Calculated properties

[DFT-PBEsol] SrPd2Be2 in I4/mmm, tetragonal: net spin moment = 0.0 μB/atom
[PBEsol, for the best-conducting or the mean polarisation] KTcO3 in Pm-3m, cubic, wavelength: 633, thickness: 20: lowest plasmon excitation energy (polarization-averaged or polarized along the best-conducting direction) = 2.07 eV
[DFT-r2SCAN] Na2SnI4 in P-1, triclinic: volumetric mass density = 4.09 g/cm^3, decomposition energy ΔEd (compound minus competing phases) = 20 meV per atom, E_coh per atom = 2.55 eV per atom
[DFT-HSE06] spinel MgIn2S4: computed direct band gap = 2.75 eV
[DFT-r2SCAN] ScCrS3 in C2, monoclinic: mean atomic volume = 19 Å³/atom
[r²SCAN+rVV10] SrAgSn in P6_3/mmc, hexagonal: net spin moment = 0.2 μB/atom
[rev-vdW-DF2] SrNF in P-3m1: maximum local magnetic moment = 0.36 μ_B, μ_0M_s = 0.00 T, E(lowest non-FM order) − E(FM) = -5 meV per magnetic atom
[DFT-r2SCAN] LiRhPtGe in F-43m: net spin moment = 0.0 μB/atom
[DFT-HSE06] Li3CuBr3Cl in P3m1, trigonal: computed energy band gap = 3.4 eV
[DFT-HSE06] Hg2GeS4 in I-42m: computed direct band gap = 2.06 eV
[r²SCAN+rVV10] AgCrS2 in R3m: maximum eigenvalue of the hole effective-mass tensor = 2.54 m_e, vertical energy spacing from the valence band edge to the next band below = 0.00 eV, minimum CB to CB+1 separation ΔE_min around the CBM = 0.41 eV, minimum splitting between the top two valence bands near the VBM = 0.00 eV
[DFT-PBEsol] full-Heusler ScPt2Sn: formation energy = -0.9 eV per atom
[r²SCAN, of the electrons alone, at long wavelengths] LaLuAg2Te4 in Cmm2, orthorhombic: Δn = 0.181, RI = 3.079
[r²SCAN, averaged at 300 K] Cu6SnWSe8 in F-43m: average effective mass of holes = 0.95 m_e
[G0W0 with spin-orbit coupling] BaTeO3 in R3m, rhombohedral: computed energy band gap = 3.3 eV [measured: BaTeO3 (P21/m): optical gap = 3.8 eV (from a Tauc plot for direct transitions, at an unstated temperature, by diffuse reflectance, on a powder)]
[DFT-r2SCAN] CdPo in F-43m: mean atomic volume = 38 Å³/atom [measured: volume = 37.01 Å³/atom (diffraction)]